Computed values

We ran WC on LuIn<sub>2</sub>Ga intermetallic in P4/mmm (under uniaxial strain of +0.8% in the [100] direction) and found that its near-Fermi-level density of states (DOS, window half-width ≈ 0.2 eV) is 0.397 states/eV per atom and its Fermi velocity averaged over the Fermi surface is 7.457 10⁵ m/s.

When theta-Al2O3 in C2/m is calculated with GGA-PBEsol, the hole effective mass m<sub>h</sub>* harmonically averaged over directions is 4.152 m0.

We ran GFN1-xTB (tight binding) on α-Ti in P63/mmc (-0.8% biaxial strain in the (0001) plane) (remark: without LO-TO splitting) and found that its highest Γ-point phonon frequency is 305 cm-1.

When CeYCo<sub>6</sub>B<sub>4</sub> (cerium yttrium cobalt boride) in P6/mmm is calculated with PET-OMat-S (machine-learned potential), the lowest Γ-point phonon frequency excluding acoustic modes (imaginary reported as negative) is 94.08 cm-1.

We ran GGA-PBE on HfMn<sub>6</sub>Sn<sub>6</sub> intermetallic in P6/mmm ((0001) biaxial strain, ε<sub>∥</sub> = +1.5%, ε<sub>⊥</sub> = 0) and found that its net magnetic moment μ is 1.0 μB per atom.

When zirconium disilicide (ZrSi<sub>2</sub>) in Fddd is calculated with GGA-PBE, the formation enthalpy is -0.6 eV/atom. Experiment gives ZrSi2 (orthorhombic, Cmcm) a formation enthalpy of -159.5 kJ/mol.

We ran GGA-PBE on Pb<sub>2</sub>BiTaO<sub>6</sub> (lead bismuth tantalum oxide) in Amm2 and found that its formation enthalpy is -1.7 eV/atom.

When HfTiSi4 in Amm2 is calculated with GGA-PBE, the a-axis length is 3.616 Å, the b lattice parameter is 3.612 Å, the cell parameter along the c axis is 14.13 Å, the density is 6.093 g/cc, the mean nearest-neighbor separation is 2.537 Å and the min. Si–1NN distance is 2.408 Å.

We ran optB88-vdW on Mn<sub>2</sub>SeTe in P-6m2 and found that its calculated energy gap is 0.0 eV. In the lab, Mn2SeTe (alloy, P63mc) shows a band gap of 2.7 eV (film, UV-visible optical transmission).

We ran PET-OMAD-S (machine-learned potential) on InBP<sub>2</sub> in P-4m2 and found that its V/N is 18 Å3/atom.

When PbLi<sub>2</sub>GeSe<sub>4</sub> in I-4 is calculated with PBE+D3(BJ), the V/N is 27 Å3/atom.

When CoNiZnSn intermetallic in P4mm ((001) plane strained biaxially by +2.4%) is calculated with GGA-PBE, the out-of-plane strain normal to (001) is -2.569 %.

When NaCu<sub>3</sub>O<sub>2</sub> (sodium copper oxide) in R-3m (10 GPa) is calculated with HSE, the calculated energy gap is 2.9 eV.

When a sheet of molybdenum diselenide (MoSe<sub>2</sub>) (ΔL/L<sub>0</sub> = +2% along the in-plane direction orthogonal to a shortest lattice vector, other dimensions clamped) is calculated with Stillinger-Weber (force field), the lowest Γ-point phonon frequency excluding acoustic modes (imaginary reported as negative) is 166.3 cm-1.

When ThOs<sub>2</sub>Si<sub>2</sub> (thorium osmium silicide) in I4/mmm (under uniaxial strain of +3% in the [001] direction) is calculated with SevenNet-0 (machine-learned potential) (remark: without LO-TO splitting), the highest Γ-point phonon frequency is 326 cm-1.

We ran PET-OMAD-S+D3(BJ) (machine-learned potential) on Mg<sub>2</sub>RbAsSe in I-4m2 ((001) plane strained biaxially by -1.5%) and found that its V/N is 30 Å3/atom.

We ran GGA-PBEsol on AuPd<sub>3</sub>In<sub>4</sub> intermetallic in P3m1 (with the lattice vectors of AuCu<sub>3</sub>In<sub>4</sub>) and found that its mean nearest-neighbor separation is 2.701 Å and its average distance from the Pd site to its 6 nearest neighbors is 2.701 Å.

We ran PET-OMat-S (machine-learned potential) on BiZrBaNaO<sub>6</sub> in F-43m ((001) plane strained biaxially by +0.5%) and found that its strain energy is 0.691 meV atom⁻¹ and its mean in-plane stress (negative in compression) is 1.470 GPa.

We ran SevenNet-0 (machine-learned potential) on SrPbZr<sub>2</sub>O<sub>6</sub> (strontium lead zirconium oxide) in Pmm2 and found that its lowest Γ-point phonon frequency excluding acoustic modes (imaginary reported as negative) is -110.1 cm-1.

When Hf<sub>3</sub>Mo<sub>2</sub>CrN<sub>6</sub> (hafnium molybdenum chromium nitride) in P3m1 (under uniaxial strain of -1% in the [11-20] direction) is calculated with GGA-PBEsol (remark: not the ground state), the a-axis length is 2.952 Å, the cell parameter along the c axis is 16.77 Å, the density is 11.40 g/cc, the mean nearest-neighbor separation is 2.176 Å, the min. Hf–1NN distance is 2.221 Å and the maximum distance from Hf to its first-shell neighbors is 2.269 Å.

When ice VIII (water) ((001) plane strained biaxially by -1%) is calculated with revPBE+D3, the strain energy is 0.278 meV atom⁻¹ and the mean in-plane stress (negative in compression) is -0.812 GPa.

We ran GGA-PBE on Pd<sub>3</sub>NiGe<sub>4</sub> (palladium nickel germanide) in Pm and found that its formation enthalpy is -0.4 eV/atom.

We ran GGA-PBE on BaPbTi<sub>2</sub>O<sub>6</sub> (barium lead titanium oxide) in Pmm2 (remark: doubtful: it relaxed to a cell whose proportions differ from the given one's by over 8%) and found that its conduction-band effective mass is 0.84 m0.

We ran DFT-LDA on GeZrO3 in Pm-3m and found that its V/N is 13 Å3/atom.